When Cu$_{2}$NiMn in #139 is calculated with r2SCAN, the magnetic moment is 1.10 μB/atom.
When Au$_{2}$RbCsO$_{4}$ in #38 is calculated with MACE-MPA-0 (machine-learned potential), the bulk modulus B is 34 GPa.
When Nb4Ir4Ga2BiSb in I-4 is calculated with HSEsol, the lowest zone-centre optic mode frequency (negative when imaginary) is 97.18 cm^-1.
We ran r2SCAN on Au (gold) (under uniaxial strain of +1% in the [110] direction) and found that its room-temperature resistivity is 2.9 μΩ·cm. As measured, unstrained Au (Fm-3m) has a resistivity of 2.21 μΩ cm (at 293 K).
We ran HSE06 on Hg$_{2}$MgSe$_{2}$Te in #44 and found that its lowest zone-centre optic mode frequency (negative when imaginary) is 25.37 cm^-1.
When LaTeF in R-3m is calculated with PBEsol (remark: without LO-TO splitting), the maximum zone-center phonon frequency (no LO-TO splitting) is 351 cm^-1.
When GaInNa$_{2}$H$_{4}$ in #38 (under uniaxial strain of +2.4% in the [001] direction) is calculated with PBEsol+D3, the V/N is 15.8 A^3/atom.
When CoNiCu10 in C2/m is calculated with PBEsol, the V/N is 11.1 A^3/atom.
We ran SOGGA11 on Sc8CuRuRh2 in I4/mmm and found that its density of electronic states g(E) within roughly 0.4 eV on either side of the Fermi level is 1.053 states/eV per atom.
We ran WC on Sn$_{4}$Ge$_{7}$Si in #156 and found that its density of electronic states g(E) within roughly 0.4 eV on either side of the Fermi level is 0.151 states/eV per atom.
When B$_{3}$PAsSb in #156 is calculated with PBEsol, the v$_{t}$ (polycrystal) is 4.770 km s⁻¹ and the Debye temperature from elastic constants is 643.1 K.
We ran TM on TiSi$_{2}$C$_{3}$ in #156 (under uniaxial strain of -2% in the [0001] direction) and found that its V/N is 11.0 A^3/atom.
We ran HISS+SOC on In3Te4 in R-3m (+1.5% uniaxial strain along [1-100], other dimensions held) and found that its density of electronic states g(E) within roughly 0.2 eV on either side of the Fermi level is 0.173 states/eV per atom.
When PbSrBa in #216 is calculated with LDA (remark: without LO-TO splitting), the maximum zone-center phonon frequency (no LO-TO splitting) is 94 cm^-1.
We ran r2SCAN on Al$_{2}$Zn$_{4}$Ag in #12 and found that its lowest zone-centre optic mode frequency (negative when imaginary) is -39.85 cm^-1.
When CuBa$_{2}$O$_{4}$ in #139 is calculated with SevenNet-l3i5 (machine-learned potential), the ΔH$_{f}$ is -1.70 eV/atom.
When Li2ZnGeTe4 in I-4 is calculated with PBEsol, the bulk modulus B is 29 GPa.
When PtV$_{2}$HfS$_{8}$ in #12 (lattice fixed to that of HfSn$_{2}$PtS$_{8}$) is calculated with PBEsol+DMFT, the calculated E$_{gap}$ is 0.00 eV.
When CrB-type YSi in Cmcm (+1.6% uniaxial strain along [100], other dimensions held) is calculated with PET-OMat-S (machine-learned potential) (remark: without LO-TO splitting), the maximum zone-center phonon frequency (no LO-TO splitting) is 330 cm^-1.
When AlInO$_{3}$ in #160 (external pressure of 12 GPa) is calculated with r2SCAN (remark: without LO-TO splitting), the maximum zone-center phonon frequency (no LO-TO splitting) is 721 cm^-1.
When BiAgBaTe$_{3}$ in #11 is calculated with PET-MAD-S 1.6 (machine-learned potential), the V/N is 34.9 A^3/atom.
We ran PET-OMat-S (machine-learned potential) on Zn$_{6}$CoSr in #123 (remark: without LO-TO splitting) and found that its maximum zone-center phonon frequency (no LO-TO splitting) is 214 cm^-1.
We ran PBEsol on AgPd in #59 and found that its Debye temperature from elastic constants is 282.1 K.
We ran r2SCAN on Cs3RbAu2P2 in Pm (-1.5% biaxial strain in the (001) plane) (remark: doubtful) and found that its average electronic part of the relative permittivity is 6.219 and its long-wavelength refractive index n$_{∞}$ averaged over polarisation directions is 2.494.
We ran HSE06 on La$_{4}$Ni$_{3}$O$_{8}$ (La-438) in #139 and found that its V/N is 13.6 A^3/atom. In the lab, it shows a volume of 13.72 Å³/atom (diffraction).
We ran PET-OMAD-S (machine-learned potential) on PtRu$_{3}$ in #221 and found that its bulk modulus B is 309 GPa.
When gray tin (elemental tin) (under uniaxial strain of -2% in the [110] direction) is calculated with PBEsol, the calculated E$_{gap}$ is 0.00 eV. In experiments on unstrained Sn (α, Fd-3m), the band gap is 0.0 eV (0 K).
When CNH$_{6}$F in #160 (+1.5% (0001) biaxial strain) is calculated with r2SCAN+D3(BJ) (remark: without LO-TO splitting), the maximum zone-center phonon frequency (no LO-TO splitting) is 3136 cm^-1.
We ran PET-OMat-S+D3(BJ) (machine-learned potential) on WBaSe$_{4}$ in #141 (+2% (001) biaxial strain) and found that its V/N is 36.5 A^3/atom.
We ran PBEsol+SOC on BeHgMgTe3 in Imm2 and found that its calculated lowest direct band-gap energy E$_{dir}$ is 0.762 eV.
We ran LDA on Ni$_{2}$CaAs$_{2}$ in #139 and found that its density of electronic states g(E) within roughly 0.2 eV on either side of the Fermi level is 0.511 states/eV per atom.
When Ta2Mo3W in Cmmm is calculated with EAM (force field), the Hill shear modulus is 103.5 GPa, the aggregate Young's modulus Y (VRH) is 272.1 GPa, the Γ-point frequency of the computational cell's topmost phonon branch is 233.9 cm^-1, the Ta$_{5}$W–Mo$_{5}$W mixing energy (Cmmm endmembers as reference) is -57.26 meV atom⁻¹, the Poisson's ratio ν$_{H}$ in the Hill approximation is 0.314 and the longitudinal sound velocity v$_{l}$ (polycrystalline) is 5.211 km s⁻¹.